First-principles data

* VRh2 [Pnma]: DFT-r2SCAN density 10.44 g/cm³, energy above competing phases 8 meV/atom, cohesive energy 5.61 eV/atom, states at Fermi level 0.80 per eV per atom
* gamma-FeHO2 [Cmc2_1, No. 36]: r²SCAN+U formation energy -1.5 eV/atom; vs experimental value: formation enthalpy -549.6 kJ/mol (at 298 K, by acid-solution calorimetry)
* trigonal GeMg2O4(10-11) slab [P-3m1, No. 164]: DFT-r2SCAN surface energy 1.4 J/m2
* orthorhombic BaF6Mg2 [Pnma, No. 62], temperature: 300: DFT-r2SCAN lattice thermal conductivity along c at 300 K by the Boltzmann equation in r2SCAN 2.54 W/(m K)
* Cr3AlC2 MAX phase [P63/mmc]: DFT-PBEsol bulk modulus 215 GPa
* hexagonal RbS4Y3 [P6_3/mmc, No. 194]: DFT-r2SCAN volume 24 Å³/atom
* monoclinic C3Zr4 [C2/m, No. 12]: DFT-r2SCAN phonon-limited resistivity at 300 K along the best direction in r2SCAN, with any correction for spin-orbit coupling 23.08 μΩ cm
* cubic AgMgSb [F-43m, No. 216]: r²SCAN, from the Fermi surface mean plasma frequency 2.51 eV
* triclinic Ga4O11Y4 [P1, No. 1]: DFT-r2SCAN lattice thermal conductivity in its best direction at 300 K by the Boltzmann equation in r2SCAN 3.43 W/(m K)
* triclinic FePt8 [P-1, No. 2]: DFT-PBEsol mean spin polarisation of a current that phonons alone scatter 32 %, largest spin polarisation along any direction of a current that phonons alone scatter 43 %, size of the mean spin polarisation of a current that phonons alone scatter 32 %, phonon-limited resistivity at 300 K along the best direction 17.10 μΩ cm
* orthorhombic InN3Y4 [Cmcm, No. 63]: DFT-r2SCAN density 6.06 g/cm³, energy above competing phases 35 meV/atom, cohesive energy 5.75 eV/atom, states at Fermi level 0.23 per eV per atom
* FeGe [C2/m], (510) surface: DFT-r2SCAN work function 4.4 eV
* cubic CTi2(100) slab: DFT-r2SCAN surface energy 2.1 J/m2
* monoclinic CoNa4O3 [Cc, No. 9]: r²SCAN+U bulk modulus 52 GPa
* orthorhombic CuGe4Zr2(010) slab [Cmcm, No. 63]: r²SCAN+rVV10 work function 4.3 eV
* tetragonal N2SrTi [P4/nmm, No. 129]: DFT-r2SCAN net magnetic moment 0.0 μB/atom